Na3VB6O13 [No. 19] by DFT (PBEsol) → average volume per atom 11 A^3/atom [experimental value: volume = 10.77 Å³/atom (273 K, diffraction)]
tetragonal BaTiO3 [P4mm] by PBE0 → average volume per atom 13 A^3/atom [experimental value: volume = 12.85 Å³/atom (diffraction)]
Rh2S3 [Pbcn] by r2SCANh → calculated smallest valence-to-conduction band separation at the same k-point 1.10 eV [experimental value: band gap = 0.8 eV (orthorhombic, thermal gap)]
LuSi (lutetium monosilicide) [No. 63] by r2SCANh → average volume per atom 20 A^3/atom
BaTi4O9 (BT4) [No. 59] by HSE06 hybrid DFT → high-frequency dielectric constant 4.73
Ru2TiGe [Fm-3m] by r2SCAN0 → calculated smallest valence-to-conduction band separation at the same k-point 1.67 eV
LiI [Fm-3m] by r2SCAN+D3 → polycrystalline shear modulus G 15.5 GPa, polycrystalline Young's modulus E 37.9 GPa, polycrystalline Poisson's ratio ν 0.222, elastic stiffness constant C11 41.1 GPa, elastic stiffness constant C12 13.5 GPa, elastic stiffness constant C13 13.5 GPa [experimental value: shear modulus = 10.89 GPa (rock salt, single crystal, 295 K, Hill average of single-crystal constants, ultrasonic pulse), Young's modulus = 27.45 GPa (NaCl structure, polycrystal, 298 K, Voigt-Reuss-Hill average of single-crystal constants, from single-crystal elastic constants), Poisson's ratio = 0.261 (rock salt, single crystal, 295 K, Hill average of single-crystal constants, ultrasonic pulse), C11 = 29.07 GPa (NaCl type, single crystal, 295 K), C12 = 14 GPa (single crystal, 298 K)]
Sc5Ga3 [P63/mcm] by vdW-DF3-opt2 → formation energy -0.5 eV atom⁻¹ [experimental value: formation enthalpy = -475.2 kJ/mol, or -0.6156 eV/atom (powder, 298 K, direct synthesis calorimetry)]
Li4GeS4 (lithium orthothiogermanate) [No. 62] by PBE0 → formation energy -1.2 eV atom⁻¹
hexagonal lanthanum oxysulphide by SCAN → formation energy -3.5 eV atom⁻¹ [experimental value: formation enthalpy = -1724 kJ/mol (powder, average of compiled experimental values)]
Mn3B4 [No. 71] by r2SCAN0 → cell parameter a 3.032 angstrom, lattice parameter b 3.378 angstrom, c-axis lattice parameter 13.327 angstrom [experimental value: a = 2.96, b = 3.032, c = 12.86 Å (diffraction, on the paper's own axes)]
marcasite-type FeSe2 [Pnnm] by DFT-LDA → polycrystalline shear modulus G 109 GPa, polycrystalline Young's modulus E 264 GPa, polycrystalline Poisson's ratio ν 0.205, elastic stiffness constant C11 257 GPa, elastic stiffness constant C12 60.1 GPa, elastic stiffness constant C13 109 GPa